## AgAsSe2 in R-3m
optB88-vdW results
formation energy from the elements: -0.1 eV/atom
measured: AgAsSe2 (phase not stated): formation enthalpy = -54.4 kJ/mol (298 K, EMF)

## TiBr2 in No. 164, using the Hubbard-U-corrected r2SCAN-rVV10 structure
RPA results
remark: from hcp Ti
formation energy from the elements: -1.3 eV/atom
measured: formation enthalpy = -402 kJ/mol (298.15 K)

## alpha-CuN3
DFT-PBE results
formation energy from the elements: 0.6 eV/atom
measured: formation enthalpy = 0.728 eV/atom

## elpasolite Cs2AgBiBr6
hybrid DFT (HSE06) results
formation energy from the elements: -1.2 eV/atom

## NaClO3 in No. 198
rev-vdW-DF2 results
formation energy from the elements: -0.8 eV/atom
measured: formation enthalpy = -365.8 kJ/mol (cubic)

## ferroelectric Sn2P2S6
DFT (r2SCAN) results
formation energy from the elements: -0.4 eV/atom

## Ni2B in No. 140
optB88-vdW results
formation energy from the elements: -0.2 eV/atom
measured: formation enthalpy = -63.8 kJ/mol (tetragonal, 298 K)

## CsYZnSe3 in No. 63
HSEsol results
formation energy from the elements: -1.6 eV/atom

## rock-salt CoO in Fm-3m
RPBE results
formation energy from the elements: -0.5 eV/atom
measured: formation enthalpy = -239.3 kJ/mol (cubic, 298 K)

## cotunnite-type SrH2 in No. 62
PBE+D3 results
formation energy from the elements: -0.6 eV/atom
measured: formation enthalpy = -177 kJ/mol, or -0.611 eV/atom (α, PbCl2 type, 298 K)

## B27-TiB
revPBE+D3 results
formation energy from the elements: -0.9 eV/atom
measured: formation enthalpy = -160 kJ/mol (298 K)

## Rb2Zn3(SeO3)4 in P21/c
vdW-DF2 results
formation energy from the elements: -1.3 eV/atom

## SrBi2O6 in No. 162
r2SCAN+rVV10, corrected for spin-orbit coupling results
formation energy from the elements: -1.4 eV/atom

## Pb3(B3O7)(NO3) in Pnma
optB88-vdW results
formation energy from the elements: -1.8 eV/atom

## RhSb3 in Im-3
DFT-PBEsol results
formation energy from the elements: -0.4 eV/atom
measured: formation enthalpy = -140 kJ/mol (give or take 0.022, by direct synthesis calorimetry)

## Li2MoO3(TeO3) in No. 14
vdW-DF3-opt2 results
formation energy from the elements: -2.0 eV/atom

## Y2Mo4O15 in No. 14
revTPSS results
formation energy from the elements: -2.4 eV/atom

## BaSm2ZnO5 in Pnma
DFT-PBE results
formation energy from the elements: -2.8 eV/atom

## B20 PtAl in P213
LAK results
formation energy from the elements: -1.1 eV/atom
measured: formation enthalpy = -199.9 kJ/mol (quoted from the de Boer and Pretorius compilations)

## TaMn2 in P63/mmc
DFT (r2SCAN) results
formation energy from the elements: -0.1 eV/atom
measured: formation enthalpy = -43 kJ/mol (give or take 0.026, by direct synthesis calorimetry)

## LuNi in No. 62
MS2 results
formation energy from the elements: -0.4 eV/atom
measured: formation enthalpy = -95 kJ/mol, or -0.49 eV per atom (give or take 0.023, by high-temperature direct synthesis calorimetry)

## CuSCN in No. 61
SCAN results
formation energy from the elements: 0.1 eV/atom

## LiI in No. 225
HSE06, corrected for spin-orbit coupling results
formation energy from the elements: -1.3 eV/atom
measured: formation enthalpy = -270.3 kJ/mol (cubic, 298 K)

## L12 TaRh3 in No. 221
r2SCAN+D3 results
formation energy from the elements: -0.7 eV/atom

## SrB4O7 in Pmn21
DFT (r2SCAN) results
formation energy from the elements: -2.8 eV/atom
measured: formation enthalpy = -3332.6 kJ/mol (orthorhombic, 298 K)

## Co2Si in No. 62
LAK results
formation energy from the elements: -0.1 eV/atom
measured: formation enthalpy = -27.6 kcal/mol (Co2Si type, orthorhombic)

## alpha-Cs3Sb2Cl9 in P321
r2SCAN+D3 results
formation energy from the elements: -1.7 eV/atom

## CrB-type ScSi in No. 63
B3LYP results
formation energy from the elements: -0.7 eV/atom

## CdTe
vdW-DF3-opt2 results
formation energy from the elements: -0.4 eV/atom
measured: formation enthalpy = -22.1 kcal/mol (zincblende)

## cubic spinel CdCr2O4
RPBE results
formation energy from the elements: -1.6 eV/atom

## Tl3TaS4 in I-43m
hybrid DFT (HSE06) results
formation energy from the elements: -0.8 eV/atom

## orthorhombic CuTe
revTPSS results
formation energy from the elements: 0.0 eV/atom
measured: formation enthalpy = -23.6 kJ/mol (powder, 298 K, emf)